Within HSE06 hybrid DFT, RbNa2B3O6 in Cc is found to have a computed band-gap energy of 5.7 eV. Within HSE06 hybrid DFT, MgSO4 in I4_1/amd is found to have a computed band-gap energy of 7.9 eV. Within HSE06 hybrid DFT, AcTeBr in Pmmn is found to have a computed band-gap energy of 3.0 eV. AgNO3 in R3c was studied in HSE06 hybrid DFT, where its computed band-gap energy equals 3.5 eV. Within HSE06 hybrid DFT, MgSbAsO6 in P312 is found to have a computed band-gap energy of 4.8 eV. Within r2SCAN meta-GGA, CrAlB in Cmcm (NSP calculation) is found to have a computed band-gap energy of 0.0 eV. Au2BrF in Cmm2 was studied in optB86b-vdW, where its computed band-gap energy equals 0.6 eV. Within HSE06 hybrid DFT, Cs2VOF5 in Imm2 is found to have a computed band-gap energy of 5.0 eV. Within r2SCAN+rVV10, CsBeAs in P6_3/mmc is found to have a computed band-gap energy of 0.6 eV. rhombohedral BaTiO3 was studied in DD-r2SCANH with spin-orbit coupling, where its computed band-gap energy equals 4.3 eV. In experiments on BaTiO3 (P4mm), the band gap is 3.15 eV. Within r2SCAN meta-GGA, NdPdTl in P-62m (remark: 4f levels left out) is found to have a computed band-gap energy of 0.0 eV. MgSc2Se4 spinel was studied in HSE06 hybrid DFT, where its computed band-gap energy equals 2.0 eV. In experiments on MgSc2Se4 (Fd-3m), the optical gap is 2.3 eV (a weak edge, below a stronger one near 2.8 eV, at 295 K, from a Tauc plot of absorption, on a powder). Mg2HgTe3 in I-4m2 was studied in r2SCAN+rVV10, where its computed band-gap energy equals 1.5 eV. Within HSE06 hybrid DFT, SrTiN2 in P4/nmm is found to have a computed band-gap energy of 1.9 eV. As measured, it has a band gap of 1.63 eV (polycrystal, optical absorption edge). Within r2SCAN meta-GGA, La2RuC in R-3m is found to have a computed band-gap energy of 0.0 eV. Within r2SCAN meta-GGA, GdGeSbO6 in P312 is found to have a computed band-gap energy of 4.3 eV.